[PBEsol] trigonal GeSc4Te7 (P-3m1, trigonal), neutral Sc vacancy (site 2 of 2), 36-atom cell, from the pure elements (remark: doubtful: it includes the strain energy of another functional's geometry): E_form = 4.3 eV
[PBE] HfZrC2 (P4/mmm), (110) surface, 4.7 Å film: calculated bandgap = 0.0 eV
[r²SCAN] orthorhombic tridymite (SiO2) (C2221), (110) surface, 4.3 Å film: valence band maximum below the vacuum level = 8.8 eV [expt.: SiO2 (amorphous): ionisation energy = 9.4 eV]
[PET-MAD-S 1.6 (machine-learned potential)] rhombohedral ordered Sn0.5Ge0.5 (R-3m, rhombohedral), In incorporated on the Sn sublattice, 1 in 14: energy of substitution = 0.0 eV
[PBE] cubic hafnium oxysulfide (001) (P213, cubic), 11.3 Å film: electron affinity χ = 2.9 eV
[RPBE] TiRe, (010) surface slab, about 9 Å thick ({110} on the underlying cubic axes), with Al for the outermost Ti: work function = 4.3 eV
[HSE06@PBE] cubic CsCdCl3 (Pm-3m): calculated bandgap = 3.0 eV [expt.: CsCdCl3 (P63/mmc): optical gap = 4.75 eV (optical absorption)]
[rev-vdW-DF2] monoclinic ordered WSe0.5Te1.5 (Pm, monoclinic), neutral Se vacancy (site 1 of 2), 24-atom cell, from the pure elements (remark: doubtful: it includes the strain energy of another functional's geometry): E_form = 3.5 eV